formula, space group, system, method, remark, result, observed
cubic Co, "Im-3m, #229", -, PBEsol, doubtful: the cell is unstable against strain in DFT, elastic constant C11 207.8 GPa; elastic constant C12 257.1 GPa; elastic constant C44 159.0 GPa, -
L12 NiFe3, -, P = 3 GPa, PBEsol, -, N(E) within ~0.2 eV of E_F 1.105 states/eV per atom; mean carrier speed at the Fermi energy 2.767 10⁵ m/s; spin polarization near the Fermi level -67.28 %; highest spin moment of any atom 2.651 μB, -
cubic PtZrGe, "F-43m, #216", -, SCAN, -, harmonic average of the effective mass of holes over crystal directions 0.360 m₀; Voigt–Reuss–Hill shear modulus 79.18 GPa; Hill-averaged Young's modulus 205.8 GPa; elastic constant C11 259.3 GPa; elastic constant C12 126.9 GPa, -
BiSBr, -, "sheet, +0.75% biaxial strain in its plane", PBE, -, calculated bandgap 1.67 eV, -
La4Al3FeO12, Im-3m, +1.2% biaxial strain in the (001) plane, PBE, -, crystal density 6.528 g/cm^3; mean nearest-neighbor separation 2.061 angstrom, -
monoclinic AlAuInAs3, "Cm, #8", -, r²SCAN, -, Au-site bond length averaged over the 4 nearest neighbours 2.507 angstrom, -
tetragonal SnPbSr2O6, "I4/m, #87", -, LDA, doubtful, harmonic average of the effective mass of holes over crystal directions 1.753 m₀, -
monoclinic VTa3C4, "C2/m, #12", -, PET-OMat-S (machine-learned potential), -, lowest ω_opt(Γ) (< 0 if imaginary) 50.31 cm^-1, -
SbP, -, sheet, PBE, doubtful, E_vac − E_VBM 4.28 eV, -
orthorhombic MoCo6Sr4O16, "Fmm2, #42", -, PBE+U, -, a 13.81 angstrom; b lattice parameter 13.82 angstrom; lattice parameter c 9.794 angstrom, -
cotunnite (PbCl2), Pnma, -, PBEsol, -, volume 25.4 Å³/atom, volume 25.91 Å³/atom (diffraction)
CdFeC2O6, R-3, -, PET-OMat-S (machine-learned potential), -, elastic constant C44 32.28 GPa; Poisson's ratio (Voigt–Reuss–Hill average) 0.324; polycrystalline longitudinal sound velocity 5.800 km s⁻¹; polycrystalline transverse sound velocity 2.960 km s⁻¹; Debye temperature from elastic constants 442.7 K, -
tetragonal ordered CdSe0.5Te0.5, "P-4m2, #115", -, HSE06+D4+SOC, -, calculated direct band gap 1.073 eV, -
orthorhombic FeCo, "Cmmm, #65", [100] axis strained uniaxially by +4.5%, LAK, -, magnetization M 2.34 μ_B/atom, unstrained FeCo (Pm-3m): saturation moment per atom 2.42 μB (ordered alloy)
NbMoSe2Te2, P-6m2, at 4.5 GPa, r²SCAN, "doubtful: the average over energy may be far from the value at the Fermi level itself, and can even change the other way", N(E) within ~0.2 eV of E_F 0.797 states/eV per atom, -
orthorhombic ordered Mg0.5Zn0.5O, "Pmn21, #31", -, MACE-MPA-0 (machine-learned potential), -, volume 12.3 Å³/atom, -